Simulation summary

HSE06 hybrid DFT run on U2V2O11 (P21/c) finished: calculated E_gap = 4.39 eV
DFT (PBEsol) run on cubic ZrRuSb (F-43m) finished: shear modulus G = 49 GPa, E = 133 GPa
optB86b-vdW run on PbIBr2 (C2/m) finished: mean atomic volume = 39.7 Å³ per atom
r2SCAN meta-GGA run on rhombohedral KCd4As3(10-14) (R-3m) finished: surface energy = 0.34 J m-2
r2SCAN meta-GGA run on Yb2AlSi2 (P4/mbm) finished: formation energy = -0.65 eV per atom
r2SCAN meta-GGA run on In6Al7 (R-3m) finished: density = 5.37 g/cm3, energy above the convex hull of competing phases = 138 meV/atom, cohesive energy per atom = 2.90 eV per atom, density of states at the Fermi level = 0.39 per eV per atom
r2SCANh run on PbMg15Se8S8 (Fmm2) finished: magnetization M = 0.00 μ_B/atom
r2SCAN+rVV10 run on La2MgTiO6 (P21/c) finished: magnetization M = 0.00 μ_B/atom
r2SCAN meta-GGA run on trigonal K3I2Br (P-3m1) finished: energy of the self-trapped hole level above the valence band maximum = 2.27 eV, self-trapped hole (STH) binding energy = 0.712 eV
r2SCAN+rVV10, from the elastic constants run on tetragonal Sc4Al2O (I4/mmm) finished: polycrystalline longitudinal sound velocity = 6.65 km/s, vt (polycrystal) = 3.49 km/s, θD from the elastic constants Cij = 409 K
r2SCAN meta-GGA run on orthorhombic BaCaGe (Pnma) finished: formation energy = -0.72 eV per atom
r2SCAN meta-GGA run on orthorhombic Y3Ni (Pnma) finished: largest site-resolved magnetic moment = 0.08 μB, μ_0M_s = 0.08 T, energy by which FM order is favored over the best competing order = 7 meV per magnetic atom
BEEF-vdW run on hexagonal YPdPb (P-62m), hydrogen interstitial (H_i) finished: H binding energy (one added atom) = 0.24 eV, ΔV on adding one H atom = 2.6 Å^3, change in the cell's net magnetic moment due to a single hydrogen interstitial = 0.00 μB
r2SCAN meta-GGA run on rhombohedral Hf2ZrN2 (R-3m) finished: formation energy = -1.61 eV per atom
r2SCAN+rVV10 run on monoclinic Ge2SiS6 (C2/c) finished: hydrogenic donor binding energy = 213.9 meV, donor Bohr radius = 4.2 Å, ε_static (point-charge screening) = 8.1
r2SCAN meta-GGA run on trigonal Ba6Pd2Ag (P-31m) finished: magnetization M = 0.00 μ_B/atom
HSE06 hybrid DFT run on rhombohedral In2HfI6 (R-3) finished: calculated smallest direct gap = 2.56 eV, calculated Eg (with SOC) = 2.36 eV
HSE06 hybrid DFT run on triclinic Al27Sb26N (P1) finished: magnetization M = 0.00 μ_B/atom
r2SCAN meta-GGA run on hexagonal close-packed barium metal finished: mean atomic volume = 66.1 Å³ per atom; vs experiment: Ba (Im-3m): volume = 63.44 Å³/atom (300 K, diffraction)
HSE06+D3 run on NaYHgS3 (Cmcm) finished: calculated smallest direct gap = 2.48 eV, calculated Eg (with SOC) = 2.47 eV, density = 5.07 g/cm3, energy above the convex hull of competing phases = 151 meV/atom
r2SCAN, with faces that a learned potential relaxed and DFT didn't run on orthorhombic ScHf3N (Pmn2_1) finished: 5 nm particle formation energy from slabs optimized with a machine learning potential rather than DFT = -0.503 eV per atom
DFT (PBEsol) run on hexagonal BaAl5(21-30) (P6/mmm) finished: vacuum work function = 3.45 eV
r2SCAN meta-GGA run on Y3Hf2N4 (C2/m) finished: magnetization M = 0.00 μ_B/atom
r2SCAN meta-GGA run on Zr3Fe2Si3 (Cmcm), (010) surface, slab: large finished: H adsorption energy (r2SCAN) = -0.52 eV
r2SCAN meta-GGA run on monoclinic Ru5Rh (Cm) finished: formation energy = 0.00 eV per atom
r2SCAN+rVV10 run on MgGeP2 (I-42d), (001) surface finished: surface energy = 1.08 J m-2
r2SCAN+U+rVV10 run on 1T-chromium diselenide finished: bulk modulus = 48 GPa
r2SCAN meta-GGA run on monoclinic Ba2Ti6O13 (C2/m) finished: magnetization M = 0.00 μ_B/atom
r2SCAN+rVV10 run on monoclinic lanthanum oxysulfate (La2O2(SO4)) (C2/c) finished: shear modulus G = 44 GPa, E = 117 GPa
r2SCAN meta-GGA run on chalcostibite copper antimony disulfide(012) finished: surface energy = 0.31 J m-2
RPBE run on hexagonal NdDy3(0001) (P6_3/mmc) finished: ΔE_H (RPBE) = -0.85 eV
r2SCAN+rVV10 run on monoclinic Sc8As4Se3(20-1) (C2/m) finished: surface energy = 0.84 J m-2